Computed values

Calculations on GaAlN2 (space group P3m1) with DFT (PBEsol) yield a lowest optical phonon frequency at Γ (imaginary shown as negative) of 85.92 cm^-1, an average ε∞ of 5.238, a directionally averaged long-wavelength refractive index of 2.289 and a Δn (ne − no) of -0.009. When Al0.5Ga0.5N (alloy, P63mc) is measured, the electronic permittivity is 4.4 (film, in the basal plane, infrared ellipsometry).
With MEAM (force field), we obtain for MnFe2Co (space group Immm) a lowest optical phonon frequency at Γ (imaginary shown as negative) of 112.1 cm^-1.
With DFT (PBE), we obtain for Mg3 O9 Sn2 Zr1 (space group P-3m1, #164) a lowest optical phonon frequency at Γ (imaginary shown as negative) of -254.7 cm^-1.
Calculations on Ba1 Fe2 O6 Ti1 (space group P4/mmm, #123) with MACE-MPA-0 (machine-learned potential) yield a lowest optical phonon frequency at Γ (imaginary shown as negative) of -280.1 cm^-1.